DFT results

Q: What does r2SCAN-L give for Ru2Ir3Ag (P4/mmm)?
A: The D(E) averaged from about 0.2 eV below to about 0.2 eV above EF is 0.886 states/eV per atom.

Q: What does DFT (LDA) give for MgCd3SeS3 (R3m)?
A: The CBM effective mass is 0.14 mₑ.

Q: What does vdW-DF-C09 give for hexagonal LuHBr₂ (P6₃/mmc)?
A: The ΔEf is -1.84 eV/atom.

In the lab, TiNi (B2, Pm-3m) shows a formation enthalpy of -67.7 kJ/mol, or -0.351 eV/atom (298.15 K, calorimetry).
Q: What does DFT-HSE06 give for B19 TiNi (Pmma) (remark: doubtful: it includes the strain energy of another functional's geometry)?
A: The ΔEf is -0.35 eV/atom.

Experiment gives AgBr (Fm-3m) a volume of 24.07 Å³/atom (diffraction).
Q: What does GFN1-xTB (tight binding) give for AgBr (F-43m)?
A: The volume per atom is 31.6 Å^3/atom.

Q: What does PET-OMat-S (machine-learned potential) give for MnV3P2 (I4mm)?
A: The Hill shear modulus is 69.22 GPa, the polycrystalline Young's modulus (Hill) is 181.2 GPa, the elastic modulus C11 is 192.3 GPa, the elastic modulus C12 is 160.4 GPa, the elastic modulus C13 is 95.32 GPa and the elastic modulus C33 is 351.3 GPa.

Q: What does DFT-r2SCAN give for tetragonal Ga₂CoSe₄ (I4̄2m) (-0.75% biaxial strain in the (001) plane)?
A: The net magnetic moment μ is 0.00 μ_B/atom.

Q: What does DFT (LDA) give for monoclinic AlInTe₂ (Cm)?
A: The calculated VBM–CBM gap is 0.00 eV.

Task: estimate the DFT-PBEsol result for trigonal Ga₄N₃As (P3m1) (-1.5% biaxial strain in the (10-10) plane).
Answer: D(E) averaged from about 0.2 eV below to about 0.2 eV above EF 0.122 states/eV per atom and average of the two in-plane principal stresses (tension taken as positive) -3.652 GPa

Q: What does SevenNet-0 (machine-learned potential) give for CsMgAgS2 (Cmme)?
A: The ΔEf is -1.01 eV/atom.

Q: What does DD-r2SCANH give for hexagonal SnLiN (P6₃mc) (on the lattice of LiGeN)?
A: The calculated Eg (direct) is 1.753 eV.

Q: What does MS-B86bl give for cubic Ir₇Ti (Fm3̄m)?
A: The ΔEf is -0.39 eV/atom.

Task: estimate the OFR2 result for tetragonal CuO (P4₂/mmc).
Answer: D(E) averaged from about 0.2 eV below to about 0.2 eV above EF 0.538 states/eV per atom and mean Fermi velocity ⟨vF⟩ 3.081 10⁵ m/s

Task: estimate the HSE06+BSE result for orthorhombic Zn₂CdBeS₄ (Amm2).
Answer: refractive index at λ = 589 nm from the Bethe–Salpeter equation 2.574

Q: What does DFT-r2SCAN give for rhombohedral Ga₂CaAs₂O₇ (R32) (remark: doubtful)?
A: The harmonic average of the effective mass of holes over crystal directions is 3.146 mₑ.

Q: What does DFT-r2SCAN give for TaMoRu3Co3 (P4mm)?
A: The D(E) averaged from about 0.2 eV below to about 0.2 eV above EF is 0.768 states/eV per atom.

Q: What does DFT-PBEsol give for orthorhombic GaTiSi (Cmcm) (+1.6% uniaxial strain along [010])?
A: The D(E) averaged from about 0.2 eV below to about 0.2 eV above EF is 0.521 states/eV per atom, the strain-induced change in total energy is 1.933 meV atom⁻¹ and the longitudinal stress in uniaxial tension (+) or compression (−) is 2.539 GPa.

Q: What does DFT-PBEsol give for rhombohedral NdCsSe₂ (R3̄m) (on the lattice of CsNdS2)?
A: The D(E) averaged from about 0.2 eV below to about 0.2 eV above EF is 1.590 states/eV per atom, the mean Fermi velocity ⟨vF⟩ is 0.676 10⁵ m/s, the electron spin polarization in an energy window around EF is 100 % and the largest atomic spin magnetic moment is 2.921 μB.

Q: What does DFT (LDA) give for tetragonal ZnK₂MgH₅F (I4mm)?
A: The volume per atom is 11.7 Å^3/atom.

Measurements on NaNCO (R3m) at ambient pressure find a volume of 13.93 Å³/atom (diffraction).
Q: What does PET-MAD-S 1.6 (machine-learned potential) give for rhombohedral NaNCO (R3m) (at 10 GPa)?
A: The volume per atom is 11.1 Å^3/atom.

Q: What does DFT-HSE06 give for monoclinic PbTl₂HgCl₄ (C2/m) (-1% biaxial strain in the (100) plane)?
A: The calculated Eg (direct) is 3.183 eV.

Q: What does DFT-PBEsol give for TaCuSn (P63/mmc)?
A: The volume per atom is 16.5 Å^3/atom.

Q: What does HISS give for monoclinic PbLi₂GeS₃Se (Cm) (-1% biaxial strain in the (010) plane)?
A: The calculated Eg (direct) is 3.182 eV.

Task: estimate the DFT-r2SCAN result for monoclinic Mo₂TiNbSi₄ (Pm).
Answer: electron-phonon mass enhancement parameter λ 0.468 and mean free path le of conduction electrons at 300 K 3.318 nm

Task: estimate the DFT-PBEsol result for tetragonal ZnPt₂Hf (P4/mmm).
Answer: (ρλ)_ab 33.62 10⁻¹⁶ Ω m², ρλ product along [001] 5.188 10⁻¹⁶ Ω m², polycrystalline Poisson's ratio ν (Hill average) 0.364, polycrystalline longitudinal sound velocity 4.107 km s⁻¹, speed of sound (shear waves, polycrystal) 1.898 km s⁻¹ and Debye temperature from elastic constants 253.6 K

Q: What does r2SCAN+D3(BJ) give for trigonal HfSeTe (P3m1) (+2% biaxial strain in the (0001) plane)?
A: The calculated VBM–CBM gap is 0.35 eV.

Task: estimate the DFT-PBEsol result for Na2AlGaS4 (I-4).
Answer: harmonic average of the effective mass of holes over crystal directions 0.690 mₑ, elastic modulus C11 81.64 GPa, elastic modulus C12 29.69 GPa, elastic modulus C13 32.04 GPa and elastic modulus C33 29.94 GPa

Q: What does PET-OMAD-S (machine-learned potential) give for hexagonal AlPtSr (P6̄2m)?
A: The bulk modulus B is 77 GPa.

When AlCu (C2/m) is measured, the resistivity is 8.7 μΩ cm (295 K).
Task: estimate the DFT-r2SCAN result for monoclinic AlCu (P2/m).
Answer: intrinsic resistivity at 300 K 6.9 μΩ-cm

Task: estimate the DFT-HSE06 result for tetragonal InAu₅P (P4/mmm).
Answer: D(E) averaged from about 0.2 eV below to about 0.2 eV above EF 0.256 states/eV per atom

Q: What does rev-vdW-DF2 give for rhombohedral BSe (R3m)?
A: The volume per atom is 16.2 Å^3/atom.

Task: estimate the DFT-r2SCAN result for rhombohedral Co₃IrSi₄ (R3).
Answer: volume per atom 11.3 Å^3/atom